DFT results

In experiments on CuI (P63mc), a = 4.31 Å (hP4). In experiments on CuI (marshite, γ, sphalerite type, F-43m), the density is 5.68 g/cm³. With PBE, we obtain for wurtzite CuI in P63mc an a-axis length of 4.288 angstrom, a c of 7.058 angstrom, a volumetric mass density of 5.627 g cm⁻³, an average distance from each atom to its closest neighbor of 2.631 angstrom, a shortest I nearest-neighbour distance of 2.631 angstrom and a largest I–ligand distance in the first coordination shell of 2.633 angstrom. With PBEsol+D3(BJ), we obtain for SrMg2Bi2 in P-3m1 a hole eff. mass (directional harmonic avg.) of 0.086 m0. With SevenNet-l3i5 (machine-learned potential), we obtain for SnGe3Si2N8 in Pm a bulk modulus K of 140 GPa. Calculations on Si6Ge5C in Cm with r²SCAN yield a V/N of 19.0 A^3/atom. With EAM (force field), we obtain for TiTaCo6 in P4/mmm (+1% uniaxial strain along [100]) a V/N of 12.5 A^3/atom. With r2SCAN0, we obtain for InAlSb2 in Pmc21 a computed band gap of 2.16 eV. With HSE06@PBE, we obtain for tetragonal LaOCl in P4/nmm (+1.5% biaxial strain in the (100) plane) a computed band gap of 6.48 eV. With LDA, we obtain for CoAl2 in P-3m1 (spins alternating (10-11) planes) a near-Fermi-level density of states (DOS, window half-width ≈ 0.4 eV) of 0.662 states/eV per atom, a maximum spin magnetic moment on a single atom of 0.000 μ_B and a ΔE vs. the FM-initialized calculation of 1.51 meV per Co atom. Calculations on CsCl-type SiRu in Pm-3m (+1.6% biaxial strain in the (001) plane) with r²SCAN yield a near-Fermi-level density of states (DOS, window half-width ≈ 0.2 eV) of 0.112 states/eV per atom. Experiment gives Ni3Se2 (R32) a volume of 15.21 Å³/atom (diffraction). Calculations on heazlewoodite-type Ni3Se2 with PBEsol yield a V/N of 14.5 A^3/atom. Calculations on RuCuAl4 in P4/nmm with PBE yield a near-Fermi-level density of states (DOS, window half-width ≈ 0.4 eV) of 0.425 states/eV per atom. Calculations on PtCoNi2Ge2Si2 in Pm (-1.5% biaxial strain in the (010) plane, other dimensions held) with PBEsol yield an average distance from each atom to its closest neighbor of 2.292 angstrom, a shortest Ni nearest-neighbour distance of 2.253 angstrom and a largest Ni–ligand distance in the first coordination shell of 2.769 angstrom. Calculations on InB5As6 in Amm2 with GFN1-xTB (tight binding) (remark: doubtful: it relaxed to a cell whose proportions differ from the given one's by over 8%) yield a near-Fermi-level density of states (DOS, window half-width ≈ 0.4 eV) of 0.125 states/eV per atom. Calculations on Mg2ZnO3 in P-3m1 (+3% biaxial strain in the (0001) plane) with PBEsol yield a ΔE vs. the undeformed cell of 17.96 meV per atom and a mean in-plane normal stress in the tension-positive convention of 9.939 GPa. Calculations on RuCoGa2 in P4/mmm (at 6 GPa) with r²SCAN yield a near-Fermi-level density of states (DOS, window half-width ≈ 0.2 eV) of 0.474 states/eV per atom and a Fermi velocity averaged over the Fermi surface of 4.337 10⁵ m/s. With r2SCAN+rVV10, we obtain for WMoS4 in P-6m2 (+3.6% uniaxial strain along [0001]) a V/N of 18.7 A^3/atom.